Calculated properties

Within r2SCAN+rVV10, AgO$_2$Pd (P2/m) is found to have a calculated E$_{gap}$ of 0.46 eV.

Within r2SCAN, PdSn4 (Ccce) is found to have a calculated E$_{gap}$ of 0.00 eV.

Ba$_2$Cs$_2$O$_3$ (R$\bar{3}$m) was studied in HSE06, where its calculated E$_{gap}$ equals 1.95 eV.

Within r2SCAN, FeCo5Ge3 (P63/mcm) is found to have a calculated E$_{gap}$ of 0.00 eV.

Within r2SCAN, Ca2Ni7 (R-3m) is found to have a calculated E$_{gap}$ of 0.00 eV.

Cs2RuO4 (Pnma) was studied in r2SCAN, where its calculated E$_{gap}$ equals 1.37 eV.

Within r2SCAN+rVV10, Cd$_2$InLiTe$_4$ (I$\bar{4}$2m) is found to have a calculated E$_{gap}$ of 1.62 eV.

Within TASK, KZn(CO3)F (P-6c2) is found to have a calculated E$_{gap}$ of 6.64 eV.

B$_3$Ca$_3$InO$_9$ (R$\bar{3}$) was studied in HSE06, where its calculated E$_{gap}$ equals 5.33 eV.

ordered AlAs$_{0.5}$P$_{0.5}$ (I$\bar{4}$2d) was studied in HSE06, where its calculated E$_{gap}$ equals 2.14 eV.

Within r2SCAN, Na4Sr2SiP4 (Cc) is found to have a calculated E$_{gap}$ of 1.28 eV.

NiO$_9$P$_3$Tl (R3) was studied in r2SCAN+U, where its calculated E$_{gap}$ equals 4.90 eV.

Within r2SCAN, Ba$_2$BeN$_2$ (I4/mmm) is found to have a calculated E$_{gap}$ of 1.13 eV.

Within HSE06 with spin-orbit coupling, Ag2CuSbS4 (I-4) is found to have a calculated E$_{gap}$ of 0.87 eV.

Within r2SCANh, AgZn2BO4 (I-42m) is found to have a calculated E$_{gap}$ of 1.84 eV.

Experiment gives InGaP2 (alloy, F-43m) a band gap of 1.9 eV (295 K). CuAu-ordered InGaP2 (P-4m2) was studied in r2SCAN, where its calculated E$_{gap}$ equals 1.36 eV.

Within HSE06, MgSc6Si2Se14 (P3) is found to have a calculated E$_{gap}$ of 2.15 eV.

Within HSE06, AsS$_2$Sb$_2$ (C2/m) is found to have a calculated E$_{gap}$ of 0.65 eV.

Within HSE06, NaO$_4$PbSc (Pmc2$_1$) is found to have a calculated E$_{gap}$ of 2.78 eV.

Ag$_2$GeS$_2$Se (Cmc2$_1$) was studied in r2SCAN+rVV10, where its calculated E$_{gap}$ equals 0.79 eV.

Within r2SCAN+U, CuMn2(PO4)2 (P-1) is found to have a calculated E$_{gap}$ of 1.04 eV.

C$_2$F$_4$O$_6$S$_4$ (P2$_1$/c) was studied in r2SCAN+rVV10, where its calculated E$_{gap}$ equals 3.59 eV.

As measured, Bi2GeTe4 (R-3m) has a band gap of 0.2 eV (0 K). Within rev-vdW-DF2, Bi$_2$GeTe$_4$ (R$\bar{3}$m) is found to have a calculated E$_{gap}$ of 0.50 eV.

Within HSE06, Ag$_3$BiTe$_4$ (C2/m) is found to have a calculated E$_{gap}$ of 0.00 eV.